1. Al₂SrTe₄ in I422, under biaxial strain of -0.75% in the (001) plane: MACE-MPA-0 (machine-learned potential) ΔE vs. the undeformed cell 0.522 meV/atom, average in-plane stress (tensile positive) -0.330 GPa
2. CdPbBaO₂Br₂ in Cm: HSE06 softest optical mode frequency at q = 0 (negative if unstable) 51.19 cm-1
3. ZnBe₆S₂Se₅ in R3m: PET-OMAD-S (machine-learned potential) stiffness matrix element C44 43.60 GPa, Poisson's ratio from the Hill-averaged bulk and shear moduli 0.241, longitudinal wave velocity of the polycrystalline aggregate 5.907 km s⁻¹, transverse elastic wave velocity in the polycrystal 3.450 km s⁻¹, elastic Debye temperature θ_D 444.5 K
4. MgZr2Rh3 in P4/mmm: OFR2 calculated bandgap 0.0 eV
5. In₃GaAs₄ in P2/m, P = 1.5 GPa: PBEsol calculated bandgap 0.0 eV; vs experiment: In3GaAs4 (alloy, F-43m) at ambient pressure: band gap = 0.57 eV (13 K, photoluminescence)
6. AlCaSr₂ in P4mm: PBEsol elastic Debye temperature θ_D 211.7 K
7. HgSrAsH in P3m1: r2SCAN (remark: doubtful: two programs disagree under PBEsol) conduction-band effective mass 0.21 m_e
8. AgCu5 in P4/mmm, +1.5% uniaxial strain along [110]: PBEsol mean atomic volume 12 Å^3/atom
9. Bi₂ScSbS₆ in P1, uniaxial [001] strain of +2.4%, laterally clamped: r2SCAN (remark: without LO-TO splitting) highest optical phonon frequency at Γ 352 cm-1
10. BAl₃Sb₄ in R3m, P = 1 GPa: LDA mean atomic volume 26 Å^3/atom
11. Cd2Sn2SSe2Te in Pmm2, on the lattice of Sn2Pb2SSe2Te: MS-B86bl density of states within about 0.2 eV of the Fermi energy 0.200 states/eV per atom
12. GaPt₂Ag₄Si in P-6m2: PET-OMAD-S (machine-learned potential) isotropic shear modulus μ (Hill approximation) 31.57 GPa, E_VRH 87.63 GPa, stiffness matrix element C11 190.9 GPa, stiffness matrix element C12 151.7 GPa, stiffness matrix element C13 93.93 GPa, stiffness matrix element C33 149.0 GPa
13. Pb6Se5Te in C2/m: PBEsol (remark: doubtful: the gap is so narrow that the bands may be inverted) direction-averaged hole mass m_h (harmonic mean) 0.096 m_e
14. W₈TiTa in P-1: PET-OMAD-S (machine-learned potential) transverse elastic wave velocity in the polycrystal 2.343 km s⁻¹, elastic Debye temperature θ_D 311.6 K
15. Ba2ScTaO6 in I4/mmm, on the lattice of Ba2YTaO6: r2SCAN softest optical mode frequency at q = 0 (negative if unstable) 76.09 cm-1
16. Tl₃YAc₂Te₆ in C2/m, under biaxial strain of +1% in the (010) plane: MACE-MPA-0 (machine-learned potential) ΔE vs. the undeformed cell 1.308 meV/atom, average in-plane stress (tensile positive) 0.531 GPa